First-principles data

Calculations on monoclinic ordered Zr₀.₅Ti₀.₅Si in P2₁/m with PBEsol yield a formation energy per atom of -0.91 eV/atom.
Calculations on tetragonal Y₃AuZn₂ in P4/mmm with HSE06 yield a formation energy per atom of -0.57 eV/atom.
With GAM, we obtain for orthorhombic NbWMo₃ in Cmcm a formation energy per atom of -0.08 eV/atom.
With r2SCAN, we obtain for Rb2K2Sr3CaBi4 in Fmm2 a formation energy per atom of -0.86 eV/atom.
Calculations on tetragonal WNi₂Ag in P4/mmm with LDA yield a formation energy per atom of 0.07 eV/atom.
Calculations on SrHfN2 in P4/nmm with PBEsol yield a formation energy per atom of -1.48 eV/atom.
Calculations on tetragonal W₄AlGe in I422 with r2SCAN+SOC yield a formation energy per atom of 0.22 eV/atom.
With r2SCAN+D4+SOC, we obtain for monoclinic CsZnInBr₂Cl₄ in C2 (remark: doubtful: it includes the strain energy of another functional's geometry) a formation energy per atom of -1.57 eV/atom.
Calculations on tetragonal TiGeO₄ in I-4m2 with PBEsol yield a formation energy per atom of -2.39 eV/atom.
With LDA, we obtain for hexagonal CdHfZn₄ in P6/mmm a formation energy per atom of -0.17 eV/atom.
Calculations on orthorhombic ordered AlP₀.₂₅As₀.₇₅ in Amm2 with WC yield a formation energy per atom of -0.49 eV/atom.
With r2SCAN, we obtain for tetragonal LaZnGa₃ in I-4m2 a formation energy per atom of -0.59 eV/atom.
With HSE06, we obtain for cubic Sr₂VWO₆ in Fm-3m (remark: not the ground state; doubtful) a formation energy per atom of -2.75 eV/atom.
With HSE06, we obtain for Al3As2Sb in Pmn21 (remark: doubtful: it includes the strain energy of another functional's geometry) a formation energy per atom of -0.49 eV/atom.
Calculations on trigonal HfZr₃Ti₂N₆ in P-3m1 with HSE06 yield a formation energy per atom of -1.79 eV/atom.
Calculations on tetragonal Zr₃C₂N in I4/mmm with r2SCAN yield a formation energy per atom of -1.40 eV/atom.
With PET-OMat-S (machine-learned potential), we obtain for orthorhombic VWCuPt in Pmmm a formation energy per atom of -0.07 eV/atom.
Calculations on rhombohedral AgInTe₂ in R3m with PET-OMat-S (machine-learned potential) yield a formation energy per atom of -0.25 eV/atom. In experiments on AgInTe2 (I-42d), the formation enthalpy is -123 kJ/mol.
With PBEsol, we obtain for Cu2ZnSnS4 in I-42m a formation energy per atom of -0.49 eV/atom. When Cu2ZnSnS4 (I-4) is measured, the formation enthalpy is -467.6 kJ/mol, or -0.6058 eV/atom.
Calculations on AgAl3Bi2Te2 in P-4m2 with PBEsol yield a formation energy per atom of -0.07 eV/atom.
Calculations on cubic Nd₃SnN in Pm-3m with PBEsol yield a formation energy per atom of -1.09 eV/atom.
With r2SCAN, we obtain for orthorhombic Ga₂SSe₂ in Imm2 a formation energy per atom of -0.74 eV/atom.
Calculations on cubic CrFeCoPb in F-43m with PET-OMat-S (machine-learned potential) yield a formation energy per atom of 0.52 eV/atom.
Calculations on hexagonal MgCN₂ in P6₃/mmc with LDA (remark: doubtful: it includes the strain energy of another functional's geometry) yield a formation energy per atom of -0.81 eV/atom. As measured, MgCN2 (R-3m) has a formation enthalpy of -60.3 kcal/mol (298 K).